DFT results

Compound & Symmetry & Case & Functional & Remark & Result & lab value \\
\hline
In$_2$Cu$_2$Co$_2$TiZr & P$\bar{4}$m2 & biaxial ε$_∥$ = +1.6%, (110) plane & DFT-HSE06 & - & near-Fermi-level density of states (DOS, window half-width ≈ 0.2 eV) 0.690 states/eV per atom; energy relative to the unstrained structure 3.333 meV/atom; average in-plane stress (σ$_{xx}$ + σ$_{yy}$)/2 (tensile > 0) 2.278 GPa & - \\
ZnCuAgSiTe$_4$ & I$\bar{4}$ & - & DFT-PBEsol & doubtful: the gap is so narrow that the bands may be crossed or inverted & calculated min. direct gap 0.106 eV & - \\
tetragonal rutile SnO$_2$ & - & - & vdW-DF3-opt1 & - & calculated bandgap energy 0.94 eV & band gap = 3.5 eV (rutile) \\
α-GaAgO$_2$ & - & under uniaxial strain of +2% in the [11$\bar{2}$0] direction & PET-OMAD-S (machine-learned potential) & - & atomic volume 12.1 Å³/atom & unstrained GaAgO2 (Pna21): volume = 13.59 Å³/atom (293 K, diffraction) \\
NiLa$_2$As$_2$ & I4/mmm & - & DFT (LDA) & - & calculated bandgap energy 0.00 eV & - \\
YCo2P2 & I4/mmm & -1.6% biaxial strain in the (100) plane & DFT-r2SCAN & - & atomic volume 13.4 Å³/atom & - \\
La$_2$O$_2$Te & P$\bar{3}$m1 & - & DFT-PBEsol & - & ΔE$_f$ -2.95 eV atom⁻¹ & - \\
Fe$_2$BaP$_2$ & I4/mmm & - & DFT-PBEsol & - & near-Fermi-level density of states (DOS, window half-width ≈ 0.4 eV) 0.602 states/eV per atom; polycrystalline shear modulus in the Voigt-Reuss-Hill approximation 62.24 GPa; Young's modulus E in the Hill approximation 154.5 GPa; c$_{11}$ 206.1 GPa; c$_{12}$ 68.68 GPa; c$_{13}$ 65.25 GPa & - \\